Simulation summary

ordered Mg0.4Cd0.4Hg0.2Te (R3m), at 1.5 GPa by DFT-HSE06 (remark: without LO-TO splitting) → top optical phonon 284 cm⁻¹
Zn3PdAg (C2/c), at 2.5 GPa by DFT-r2SCAN → volume 14 Å³ per atom
KNa2P (Fm-3m) by HSE12 → bulk modulus 26 GPa
Ti2PdSi2 (P4/mbm) by DFT-PBEsol → volume 14 Å³ per atom
ordered Ti4FeZn0.5Cd0.5 (I4/mmm), +1.5% uniaxial strain along [001] by DFT-r2SCAN → lattice constant a 4.159 Å, lattice constant c 21.77 Å, density 5.929 g/cm³, mean distance to the nearest neighbour 2.704 Å, shortest distance from Fe to its first shell of neighbours 2.551 Å, longest distance from Fe to its first shell of neighbours 2.553 Å
HfNiP (P-6m2), -1.2% biaxial strain in the (0001) plane by DFT-r2SCAN → lowest optical phonon at the zone centre (negative if imaginary) 133.6 cm⁻¹
FeCu4S4 (I-42m), at 4.5 GPa by WC → net moment 0.4 μB per atom
infinite-layer SrCuO2 (P4/mmm), +1.2% uniaxial strain along [110] by MACE-MPA-0 (machine-learned potential) → volume 14 Å³ per atom
Ga2AlBAs4 (P3m1) by DFT-PBEsol → energy of formation -0.1 eV per atom
hexagonal FeGe (P6/mmm) by r2SCAN+rVV10 → density of states within about 0.2 eV of the Fermi level 0.517 states/eV per atom, spin polarisation near the Fermi level -0.08 %, largest spin moment on one atom 2.397 μB [observed: ordered moment = 1.5 μB (B35-type hexagonal kagome (CoSn type), single crystal, for Fe, neutron scattering)]
Ag2SiS3 (Cc), at 2 GPa by DFT-HSE06 → calculated smallest direct gap 2.612 eV
Co2N (Pnnm), +3.6% shear strain between [001] and [100] by PET-OMAD-S (machine-learned potential) → lowest optical phonon at the zone centre (negative if imaginary) 119.8 cm⁻¹
Li2InScSe3S (P1) by DFT (LDA) (remark: doubtful: it includes the strain energy of another functional's geometry) → energy of formation -1.2 eV per atom
Mg2NCl (R-3m) by AM05 → volume 14 Å³ per atom
Co2SiGe2 (P-3m1) by BLYP → volume 14 Å³ per atom
MnIrTe (F-43m) by DFT-HSE06 → density of states within about 0.2 eV of the Fermi level 0.380 states/eV per atom, spin polarisation near the Fermi level 63.95 %, shear modulus (Hill average) 34.52 GPa, Young's modulus (Hill average) 94.80 GPa, elastic constant C11 166.5 GPa, elastic constant C12 103.6 GPa